{"compound": "rhombohedral Mn3CrTa2", "space_group": "No. 166", "system": "moments aligned in the same direction", "method": "DFT (LDA)", "net magnetic moment [μB per atom]": 0.00}
{"compound": "InGaN2", "space_group": "P-3m1", "method": "DFT-PBEsol", "mean electron effective mass [electron masses]": 0.08}
{"compound": "NiGeO3", "space_group": "R-3", "system": "R-3 order with 62% unlike pairs", "method": "Hartree-Fock", "remark": "not the ground state; doubtful: it includes the strain energy of another functional's geometry", "energy relative to the R-3 order with 25% unlike pairs [meV/atom]": 228.1}
{"compound": "HfPd6Sn", "space_group": "P4/mmm", "method": "DFT-r2SCAN", "volume [Å³ per atom]": 15.9}
{"compound": "MgHg2ZnTe4", "space_group": "R3m", "system": "R3m order with 10% unlike pairs", "method": "DFT-r2SCAN", "computed band gap [eV]": 0.21}
{"compound": "tetragonal BeLiNaGeSe4", "space_group": "No. 82", "method": "revTPSS", "volume [Å³ per atom]": 23.2}
{"compound": "VFe2Ni3", "space_group": "P4/mmm", "system": "+2.4% biaxial strain in the (001) plane, other dimensions held", "method": "PBEsol+DMFT", "computed band gap [eV]": 0.00}
{"compound": "RbBrCl2", "space_group": "R-3m", "system": "-2% biaxial strain in the (0001) plane", "method": "DFT-HSE06", "volume [Å³ per atom]": 31.2}
{"compound": "tetragonal Si", "space_group": "No. 136", "method": "DFT (LDA)", "volume [Å³ per atom]": 22.7, "observed": "Si (Fd-3m): volume 20.02 Å³/atom (298 K, diffraction)"}
{"compound": "CaSn2S3", "space_group": "P-3m1", "method": "OFR2", "formation energy [eV per atom]": -1.02}
{"compound": "hexagonal AlB2", "space_group": "No. 191", "system": "+1% [11-20] uniaxial strain", "method": "HSE12s", "volume [Å³ per atom]": 8.5}
{"compound": "rhombohedral Zn4BeSe2Te3", "space_group": "No. 160", "method": "rMS-RPBEl", "mean electron effective mass [electron masses]": 0.13}